Computed values

Q: What does MACE-MPA-0+D3(BJ) (machine-learned potential) give for BiSbTe3 (space group #11) (-1% equibiaxial strain in (001))?
A: The volume is 32.6 Å³/atom.

Task: estimate the PET-MAD-S 1.6 (machine-learned potential) result for Ta4WZr2C7 (space group #8).
Answer: energy of formation -0.72 eV/atom

Task: estimate the DFT (PBEsol) result for MnFe4 (space group #139) (+2% equibiaxial strain in (001)) (remark: doubtful).
Answer: density of states within about 0.2 eV of the Fermi level 1.046 states/eV per atom, spin polarisation near the Fermi level 2.23 % and largest spin moment on one atom 2.501 μB

Q: What does MS2 give for a sheet of MoTe2 (+1% biaxial strain in its plane)?
A: The mean electron mass is 0.52 m_e.

Task: estimate the DFT (PBE) result for InGa2AlO6 (space group R3) (R3 order with 23% unlike pairs) (remark: doubtful: it includes the strain energy of another functional's geometry).
Answer: energy of formation -1.99 eV/atom

Task: estimate the GFN1-xTB (tight binding) result for GaAl2PAs2 (space group P3m1) (-1% uniaxial strain along [0001]).
Answer: energy relative to the unstrained cell 0.707 meV/atom and uniaxial stress, positive in tension -1.040 GPa

Q: What does DFT-LDA give for Ge2SiC (space group #160)?
A: The density of states within about 0.2 eV of the Fermi level is 0.141 states/eV per atom and the mean Fermi velocity is 4.048 10⁵ m/s.

Task: estimate the DFT (PBEsol) result for rutile hafnium dioxide (uniaxial [110] strain of +3%).
Answer: lowest optical phonon at the zone centre (negative if imaginary) 94.94 cm⁻¹, mean electronic relative permittivity 4.708 and long-wavelength refractive index (mean over directions) 2.170
Experimentally, unstrained HfO2 (phase not stated) has an electronic permittivity of 4 (from refractive index squared) and a refractive index of 1.95 (infrared).

Task: estimate the DFT (PBEsol) result for Si3C2Ge (space group P3m1).
Answer: density of states within about 0.4 eV of the Fermi level 0.224 states/eV per atom

Q: What does MACE-MPA-0 (machine-learned potential) give for RhNiAl2 (space group #123) (+2.4% strain along [001], no Poisson relaxation)?
A: The energy relative to the unstrained cell is 5.636 meV/atom and the uniaxial stress, positive in tension is 5.640 GPa.

Q: What does DFT (PBEsol) give for MoFeP (space group #62) (uniaxial [001] strain of +1%)?
A: The density of states within about 0.4 eV of the Fermi level is 0.816 states/eV per atom, the energy relative to the unstrained cell is 1.437 meV/atom and the uniaxial stress, positive in tension is 4.034 GPa.

Task: estimate the PET-OMat-S (machine-learned potential) result for MnRuPt4Al2 (space group R-3m).
Answer: lowest optical phonon at the zone centre (negative if imaginary) 47.25 cm⁻¹

Task: estimate the HSEsol result for tetragonal barium titanium oxide.
Answer: computed smallest direct gap 3.583 eV
Experiment gives it a smallest direct gap of 3.13 eV (tetragonal, single crystal, 298 K, from k^2 extrapolation, optical absorption edge).

Q: What does r2SCAN meta-GGA give for SnCdS2 (space group #123) (+3% strain along [100], no Poisson relaxation)?
A: The lowest optical phonon at the zone centre (negative if imaginary) is -52.69 cm⁻¹.

Q: What does LAK give for SnSi3 (space group R-3m) (on the lattice of GeSi3)?
A: The computed smallest direct gap is 0.998 eV.

Q: What does PET-OMat-S (machine-learned potential) give for SrZrZn4Sb4 (space group #10) (+1.5% equibiaxial strain in (001))?
A: The volume is 25.7 Å³/atom.

Q: What does DFT (PBEsol) give for CoCuRh4O8 (space group #216) (uniaxial [001] strain of -2.25%)?
A: The largest spin moment on one atom is 2.383 μB, the energy relative to the unstrained cell is 1.741 meV/atom and the uniaxial stress, positive in tension is -2.265 GPa.

Q: What does HSE06@PBE give for HfMoO5 (space group #6) (+1.5% equibiaxial strain in (001))?
A: The computed smallest direct gap is 2.353 eV.

Q: What does DFT-LDA give for MnCoPt3Ni3 (space group P-4m2) (-2.25% biaxial strain in the (001) plane)?
A: The volume is 11.8 Å³/atom.

Q: What does non-SCC DFTB (tight binding) give for orthorhombic tridymite (silicon(IV) oxide) (space group #20) (uniaxial [100] strain of -0.5%)?
A: The energy relative to the unstrained cell is 0.049 meV/atom and the uniaxial stress, positive in tension is -0.215 GPa.

Task: estimate the PET-OMat-S (machine-learned potential) result for Hf2Zr4Ni3Pt3Ge6 (space group #115) (+1.5% shear, axes [100] and [001]).
Answer: energy relative to the unstrained cell 0.925 meV/atom and shear stress 1.082 GPa

Task: estimate the DFT (PBE) result for Ba2SrTi3O9 (space group #156) (uniaxial [1-100] strain of +1%).
Answer: mean transverse strain -0.322 %

Q: What does rev-vdW-DF2 give for ordered GeTe0.5S0.5 (space group #123)?
A: The bulk modulus is 54 GPa.

Q: What does optB88-vdW give for Si3Ge2 (space group R-3m)?
A: The energy of formation is 0.61 eV/atom.

Q: What does PET-OMat-S (machine-learned potential) give for W2Ni (space group #225)?
A: The volume is 16.0 Å³/atom.

Task: estimate the DFT (PBE) result for Al3SbAs2 (space group #156) (-4.5% equibiaxial strain in (0001)).
Answer: energy relative to the unstrained cell 47.12 meV/atom and mean in-plane stress, positive in tension -6.920 GPa

Task: estimate the DFT (PBEsol) result for Ca5Si3 (space group #140).
Answer: volume 26.1 Å³/atom
Experimentally, it has a volume of 27.13 Å³/atom (diffraction).

Q: What does r2SCAN meta-GGA give for Sr2H3NO6 (space group #189)?
A: The computed smallest direct gap is 3.845 eV.

Task: estimate the PET-OMat-S (machine-learned potential) result for YRu2P2 (space group #139) (+2% strain along [001], no Poisson relaxation).
Answer: energy relative to the unstrained cell 4.168 meV/atom and uniaxial stress, positive in tension 3.762 GPa

Q: What does DFT (PBE) give for CuGaTi2O6 (space group R3) (+1.6% uniaxial strain along [1-100], other dimensions held)?
A: The energy relative to the unstrained cell is 2.215 meV/atom and the uniaxial stress, positive in tension is 4.608 GPa.

Q: What does MACE-MPA-0 (machine-learned potential) give for Na3AgO (space group #221) (-1.6% equibiaxial strain in (001))?
A: The energy relative to the unstrained cell is 2.162 meV/atom and the mean in-plane stress, positive in tension is -1.051 GPa.

Q: What does r2SCAN+SOC give for PbZnSSe (space group R3m)?
A: The volume is 28.3 Å³/atom.